[HSE06+D3] B₄O₅N₃H₇ [P2₁, #4]: enthalpy of formation = -1.35 eV per atom
[r2SCAN meta-GGA] CoNiPtSi₆ [Imm2, #44]: G = 64 GPa, tensile modulus = 170 GPa
[HSE06 hybrid DFT] Zn₄In₂As₃I₅ [Cmm2, #35]: calculated E_g = 1.84 eV
[r2SCAN meta-GGA] Hf₃CO₄ [Cmcm, #63]: volume = 14.1 Å^3/atom
[r2SCAN meta-GGA] Co₃BeSi₄ [R3̄m, #166]: G = 95 GPa, tensile modulus = 246 GPa
[r²SCAN+rVV10] Bi4(O2)F10 [P-1], (1-10) surface: surface energy = 0.61 J m-2
[HSE06 hybrid DFT] MoB₂Te₄ [P6̄m2, #187]: calculated direct band gap = 1.51 eV
[r2SCAN meta-GGA] CsSnBi [Pnma, #62], (100) surface plane: surface energy = 0.16 J m-2
[r2SCAN meta-GGA] Hf₂Ni₂AlAs [I4̄2d, #122]: G = 85 GPa, tensile modulus = 214 GPa
[r²SCAN, from the optical spectrum] Ca₄Ti₂Ta₃N₉ [P3̄m1, #164]: intraband plasma frequency = 4.67 eV
[HSE06+D3] LiTiO(AsO4) [Cmme]: enthalpy of formation = -2.21 eV per atom
[HSE06 hybrid DFT] Li₂BaSiS₄ [I4̄2m, #121]: calculated E_g = 3.71 eV
[r2SCAN meta-GGA] Sc9Mg3O2 [P-3m1]: density = 3.05 g/cm^3, energy relative to competing phases = 36 meV atom⁻¹, cohesive energy of the solid = 4.27 eV per atom, electronic density of states at the Fermi level N(E_F) = 0.84 per eV per atom
[Boltzmann equation in r²SCAN] YGeAsO₆ [P312, #149], temperature: 300: isotropic average of the lattice thermal conductivity at room temperature at the r2SCAN level = 14.9 W/mK, worst-direction phonon thermal conductivity k_ph at room temperature (Boltzmann transport, r2SCAN) = 11.53 W/mK, max/min LTC anisotropy at room temperature (DFT-r2SCAN + BTE) = 1.43, mean phonon Γ/ω at room temperature (r2SCAN BTE) = 0.98 %, relative coherence contribution to the lattice thermal conductivity at room temperature (BTE, r2SCAN) = 1.80 %
[r²SCAN+rVV10] SrAl₂Ge₂As₂ [R3̄m, #166]: density = 4.35 g/cm^3, energy relative to competing phases = 19 meV atom⁻¹, cohesive energy of the solid = 4.00 eV per atom
[r2SCAN meta-GGA] Ba3BN3 [Cmcm]: density = 5.24 g/cm^3, energy relative to competing phases = 4 meV atom⁻¹
[r2SCAN meta-GGA] Hf2ONCl2 [R3m]: volume = 17.6 Å^3/atom
[r2SCAN meta-GGA] MgNiTe [F4̄3m, #216]: volume = 18.5 Å^3/atom
[DFT (PBEsol)] HfZr₆TaN₈ [Fm3̄m, #225]: G = 162 GPa, tensile modulus = 408 GPa
[r2SCAN meta-GGA] K2NaAlGeS5 [P1]: K_0 = 10 GPa
[r²SCANh] ZnPCl [P6₃/mmc, #194]: calculated direct band gap = 0.87 eV, density = 3.43 g/cm^3, energy relative to competing phases = 127 meV atom⁻¹
[r²SCAN, with independent particles] Mn₂Al₈C₅ [R3̄m, #166]: optical constant k of the film at 248 nm = 1.69, real part of the film's complex refractive index at 248 nm = 2.82
[isotropic Eliashberg theory in r²SCAN] YTcRu [Ima2], spin-orbit: if heavy: superconducting transition temperature from isotropic Eliashberg theory = 8.2 K
[r2SCAN meta-GGA] LaPt₄Ag [F4̄3m, #216]: K_0 = 170 GPa
[DD-r²SCANH with spin-orbit coupling] K3TaNb2(BO3)6 [P-1]: calculated E_g = 6.06 eV
[r2SCAN meta-GGA] WB₂ (tungsten diboride) [Pmmn, #59]: volume = 9.5 Å^3/atom [expt.: WB2 (P6/mmm): volume 8.03 Å³/atom (diffraction)]
[HSE06 hybrid DFT] RbNaSn₂Sb₂ [P3m1, #156]: calculated direct band gap = 0.64 eV
[r2SCAN meta-GGA] Cu₄CdZnSn₂S₈ [P4̄2m, #111]: G = 28 GPa, tensile modulus = 75 GPa
[r2SCAN meta-GGA] La2YTa3O12 [C2/c]: high-frequency dielectric constant ε_∞ = 4.30, min. optical phonon freq. (Γ point) = 47 cm⁻¹, highest zone-centre vibrational frequency including the LO shift = 825 cm⁻¹, lowest polar transverse optical phonon frequency ω_TO = 51 cm⁻¹, Δn(0) = 3.10
[HSE06+D3] AgGaSi₂P₄ [I4̄2m, #121]: calculated E_g = 1.06 eV
[r²SCAN+rVV10] SrAl₂Te₄ [I422, #97]: enthalpy of formation = -0.99 eV per atom
[r2SCAN meta-GGA] DyCuIn [P6̄2m, #189] (remark: 4f moments left out): net spin moment = 0.00 μB per atom